orthorhombic Ba2Y3Si2O8F5 (No. 32) | DFT (r2SCAN) | r2SCAN E_g w/o SOC: 5.63 eV
rhombohedral NaLi2AsI6 (No. 146) | DFT (r2SCAN) | r2SCAN E_g w/o SOC: 2.62 eV
triclinic C11H14Cl2N2Sn (No. 2) | DFT (r2SCAN) | r2SCAN E_g w/o SOC: 2.83 eV
TlAgB2Cl8 (R-3) | DFT (r2SCAN) | r2SCAN E_g w/o SOC: 4.60 eV
trigonal Rb2LiCoH6 (No. 164) | DFT (r2SCAN) | r2SCAN E_g w/o SOC: 2.70 eV
Na2(H2SeO3)(SeO4)·H2O (Cmc21) | DFT (r2SCAN) | r2SCAN E_g w/o SOC: 5.13 eV
orthorhombic TiNbO4(OH) (No. 62) | DFT (r2SCAN) | r2SCAN E_g w/o SOC: 3.47 eV
monoclinic BaBiO2(NO3) (No. 8) | DFT (r2SCAN) | r2SCAN E_g w/o SOC: 2.46 eV
Li2AgAuI4 (I-42m) | DFT (r2SCAN) | r2SCAN E_g w/o SOC: 2.28 eV
Li2CaBr4 (C2/m) | DFT (r2SCAN) | r2SCAN E_g w/o SOC: 5.36 eV
trigonal RbCaBiBr6 (No. 149) | DFT (r2SCAN) | r2SCAN E_g w/o SOC: 3.89 eV
orthorhombic KSi2BO6 (No. 19) | DFT (r2SCAN) | r2SCAN E_g w/o SOC: 6.19 eV
CsBa2YBr8 (P2/m) | DFT (r2SCAN) | r2SCAN E_g w/o SOC: 4.06 eV
monoclinic C4H6ClCuN10 (No. 13) | DFT (r2SCAN) | r2SCAN E_g w/o SOC: 0.45 eV
BeP2 (C2/c) | DFT (r2SCAN) | r2SCAN E_g w/o SOC: 1.06 eV
trigonal Li2PdI6 (No. 162) | DFT (r2SCAN) | r2SCAN E_g w/o SOC: 0.76 eV
monoclinic La4N2Te3 (No. 12) | DFT (r2SCAN) | r2SCAN E_g w/o SOC: 1.16 eV
K6Mg2O5 (C2/m) | DFT (r2SCAN) | r2SCAN E_g w/o SOC: 2.24 eV
monoclinic KYGeSe3 (No. 11) | DFT (r2SCAN) | r2SCAN E_g w/o SOC: 1.20 eV
orthorhombic ordered K0.5Na2.5P (No. 71) | DFT (r2SCAN) | r2SCAN E_g w/o SOC: 0.32 eV
triclinic CsCa(N3)3·H2O (No. 2) | DFT (r2SCAN) | r2SCAN E_g w/o SOC: 4.50 eV
triclinic C12H8O4 (No. 2) | DFT (r2SCAN) | r2SCAN E_g w/o SOC: 2.49 eV
tetragonal CsK2TaPo4 (No. 121) | DFT (r2SCAN) | r2SCAN E_g w/o SOC: 1.21 eV
Cs3KAg2H6 (P-3m1) | DFT (r2SCAN) | r2SCAN E_g w/o SOC: 2.43 eV
triclinic Fr4Pd(PO4)2 (No. 2) | DFT (r2SCAN) | r2SCAN E_g w/o SOC: 2.40 eV
monoclinic Ba3Ta2Se9 (No. 14) | DFT (r2SCAN) | r2SCAN E_g w/o SOC: 1.53 eV [experiment: band gap = 1.6 eV (monoclinic Ba3TM2Se9 type, powder, 298 K, UV-vis diffuse reflectance)]
monoclinic BaSr2Sn3O9 (No. 5) | DFT (r2SCAN) | r2SCAN E_g w/o SOC: 2.26 eV
monoclinic Ac(CN2)I (No. 11) | DFT (r2SCAN) | r2SCAN E_g w/o SOC: 3.23 eV
orthorhombic Cs4Au2BiAs (No. 38) | DFT (r2SCAN) | r2SCAN E_g w/o SOC: 1.19 eV
tetragonal MgCd2F6 (No. 136) | DFT (r2SCAN) | r2SCAN E_g w/o SOC: 4.51 eV
triclinic C10H11N3OS (No. 2) | DFT (r2SCAN) | r2SCAN E_g w/o SOC: 2.87 eV
orthorhombic C5H7O2Tl (No. 45) | DFT (r2SCAN) | r2SCAN E_g w/o SOC: 3.14 eV